compound  symmetry  case  experiment  theory  remark  result
NaHfF5  Cmcm  gap: HSE06, wavelength: 589, thickness: 500  -  r2SCAN with independent particles and HSE06's gap, where absorption reaches 1 per μm  -  photon energy at which the absorption coefficient reaches 1 μm⁻¹ 9.63 eV
CsICl2  R-3m  temperature: 300, bands: hse06, carriers: holes, doping: 19  -  phonons at Γ and the response to a field (r2SCAN+rVV10)  -  DC dielectric constant specified in the AMSET settings 7.0; polar phonon effective energy ħω_eff 15 meV
Ac3AlN  P4/mbm  -  -  r²SCAN  -  net spin moment 0.00 μB per atom
Ca2TiSnO6  P21/c, No. 14  -  -  r²SCAN  -  mean atomic volume 11.8 Å^3/atom
Cr2B3  Cmcm  -  -  GGA-PBEsol  -  net spin moment 0.00 μB per atom
Cs2InTe2Se2  P-4m2, No. 115  -  -  r2SCAN+rVV10  -  net spin moment 0.00 μB per atom
Mg3Pd4Pb  Im-3m, No. 229  -  -  r2SCAN, from the optical spectrum  -  intraband plasma frequency 6.33 eV
cotunnite-type ZrO2  -  -  ZrO2 (phase not stated): band gap = 5.8 eV (indirect)  DD-r2SCANH with spin-orbit coupling  -  theoretical energy gap 4.88 eV
BeSiP2  Pna21, No. 33  -  -  r²SCAN  -  E_form -0.44 eV per atom
AuPbBi  F-43m, No. 216  -  -  PBEsol with the coupling to phonons  -  Sommerfeld coefficient 4.03 mJ/(mol K²)
PbF4  I41/amd  -  PbF4 (I4/mmm): formation enthalpy = -222.3 kcal/mol (single crystal, 298 K)  r2SCAN+rVV10  -  E_form -2.11 eV per atom
Sc3AlN  Pm-3m, No. 221  wavelength: 555, thickness: 200  -  GGA-PBEsol  -  reflectance difference between polarizations at 555 nm 0 points
AgCu2PSe3S  Pmn21, No. 31  -  -  HSE  -  theoretical energy gap 1.50 eV
wurtsalt ZnZrN2  -  -  -  r²SCAN  -  electron DOS mass 9.05 m_0; m*e along the lightest axis 0.97 m_0; m*e along the heaviest axis 12.35 m_0; interband spacing to the next-higher band at the electron band edge 2.24 eV; valence-band DOS effective mass 1.22 m_0; lowest hole effective mass in any crystal direction 0.46 m_0
AgLaO2  R-3m  -  -  r²SCAN  -  mass per unit volume 5.95 g/cm3; energy relative to competing phases 23 meV per atom; cohesion energy 5.49 eV per atom
Sn2SeI2  R-3m, No. 166  -  -  rev-vdW-DF2  -  E_form -0.49 eV per atom
K2InBr3  Immm, No. 71  -  -  vdW-DF-cx  -  mass per unit volume 3.37 g/cm3; energy relative to competing phases 19 meV per atom
ordered Ta0.5Nb0.5B2  P6/mmm, No. 191  -  -  r²SCAN  -  root mean square Fermi velocity 9.24 10⁵ m/s
Ba3Ti3O6(BO3)2  P31m, No. 157  -  -  r²SCAN  without LO-TO splitting  top zone-centre optical mode 1330 1/cm
Na2O  Fm-3m  -  volume = 14.25 Å³/atom (diffraction)  HSE06+D3  -  mean atomic volume 13.0 Å^3/atom
PtCdSn  F-43m, No. 216  -  -  r²SCAN  -  α_sol (flat surface) 26 %; quasi-static Q_LSPR (−ε1/ε2) at 633 nm 2.39; R at 633 nm 81 %; luminous transmittance in daylight (10 nm film) 58 %; reflectance difference between polarizations at 633 nm 0 points; ratio of the second-largest to the largest principal plasma energy 1
AuTe2Cl  Cmcm, No. 63  -  -  r2SCAN+rVV10  -  E_form -0.35 eV per atom
MgInCl3  R3m, No. 160  -  -  r²SCAN  -  mass per unit volume 3.29 g/cm3; cohesion energy 3.27 eV per atom
SrAsBr  P21/m  -  -  r2SCAN+rVV10  -  mass per unit volume 5.00 g/cm3; energy relative to competing phases -13 meV per atom; cohesion energy 3.86 eV per atom; DOS(EF) 0.03 per eV per atom
filled skutterudite YOs4P12  -  -  -  PBEsol, quasi-harmonic to first order  -  direction-averaged linear CTE at 300 K from PBEsol 7.2 ppm/K; average linear thermal expansion coefficient from 300 to 1000 K calculated with PBEsol 8.1 ppm/K; PBEsol Grüneisen parameter γ at 300 K 1.74; (∂P/∂T)_V at 300 K from PBEsol 4.00 MPa/K
LiTlSe  Pnma, No. 62  -  -  r²SCAN  -  net spin moment 0.00 μB per atom
tetragonal BaO2  I4/mmm  -  formation enthalpy = -152.4 kcal/mol, or -2.203 eV/atom (291 K)  r²SCAN  -  E_form -2.09 eV per atom
TlBiTe2  R-3m, No. 166  -  -  HSE06 with spin-orbit coupling  -  theoretical energy gap 0.00 eV
Ag2CuTaS4  P-42m, No. 111  -  -  r²SCAN  -  E_form -0.64 eV per atom
Na5AgBiAs  P-6m2, No. 187  -  -  r²SCAN  -  mean atomic volume 25.8 Å^3/atom
In4Sn  P3m1, No. 156  wavelength: 633, thickness: 10  -  GGA-PBEsol  -  spectrally averaged (700–1350 nm) volume-normalised absorption of a small nanosphere in water 0.8 μm² per μm³; ⟨ε2^inter⟩ (λ = 800–2500 nm) 86.8
CsCuMgTe2  I-4m2, No. 119  -  -  HSE  -  theoretical direct band gap 2.87 eV